First-principles data

Q: What does SCAN give for Rb₂CoF₆ (Fm3̄m, #225)?
A: The net moment is 0.6 μB per atom.

Task: estimate the HSE12+SOC result for CaAuCd₃ (I4mm, #107).
Answer: volume 24 Å³ per atom

Task: estimate the PBEsol result for Ca₂LuRuO₆ (P4/mmm, #123).
Answer: energy of formation -2.3 eV per atom

Task: estimate the PBEsol result for PdAs2O6 (P-31m) (-1% biaxial strain in the (10-10) plane).
Answer: theoretical band gap 0.0 eV

Task: estimate the revTPSS result for MgHgO2 (Pmmn) (remark: doubtful: it includes the strain energy of another functional's geometry).
Answer: energy of formation -1.4 eV per atom

Task: estimate the r2SCAN result for Cd₃SnMgSe₅ (R3m, #160).
Answer: density of states within about 0.2 eV of the Fermi level 0.065 states/eV per atom

Q: What does PET-MAD-S 1.6+D3(BJ) (machine-learned potential) give for C₆H₃F₃ (C2/c, #15) (at 2 gigapascals)?
A: The volume is 9 Å³ per atom.
Experiment gives C6H3F3 (C2/c) at ambient pressure a volume of 11.65 Å³/atom (233 K, diffraction).

Q: What does PBEsol give for Sr₂CaNAs (Imma, #74) (remark: doubtful: the gap is so narrow that the bands may be inverted)?
A: The mean electron mass is 0.12 electron masses.

Task: estimate the SevenNet-l3i5 (machine-learned potential) result for CeSeF (P6₃/mmc, #194).
Answer: energy of formation -2.8 eV per atom

Q: What does PET-OMat-S (machine-learned potential) give for Y2Fe3Al (R-3m)?
A: The energy of formation is -0.2 eV per atom.

Task: estimate the r2SCAN result for ZnCoO₂ (Pmmm, #47) (remark: doubtful).
Answer: mean electron mass 2.32 electron masses

Task: estimate the PBEsol result for HfNi₆As (P4/mmm, #123).
Answer: energy of formation -0.4 eV per atom